| Compound | Symmetry | Method | ΔH_f [eV atom⁻¹] | expt. |
|---|---|---|---|---|
| SrZrN2 | R-3m | r²SCAN | -1.56 | - |
| MgPt | P213 | r²SCAN | -0.75 | formation enthalpy = -157 kJ/mol (give or take 0.022, at 298 K, by solution calorimetry) |
| LaIr5 | P6/mmm | r²SCAN | -0.31 | - |
| Ca26GeS27 | Fm-3m | r²SCAN | -2.37 | - |
| Tl2TiO3 | P2_1/m | r²SCAN | -2.08 | - |
| Cs3O | P63/mcm | r²SCAN+D3 | -0.90 | - |
| Nb32Ge15B | Cm | r²SCAN | -0.50 | - |
| Zr3Ge2C2 | P-3m1 | r²SCAN | -0.75 | - |
| Zn2Al3Sb3Te2 | C2 | r²SCAN+rVV10 | -0.33 | - |
| La2Zr2O7 | Fd-3m | r²SCAN | -3.81 | formation enthalpy = -4102 kJ/mol (powder, 298 K, high-temperature oxide melt drop solution calorimetry) |
| SrPt4P6 | P2_1/c | r²SCAN | -0.81 | - |
| L12 scandium trialuminide | - | r²SCAN | -0.48 | formation enthalpy = -174 kJ/mol (L12 ordered cubic, 300 K) |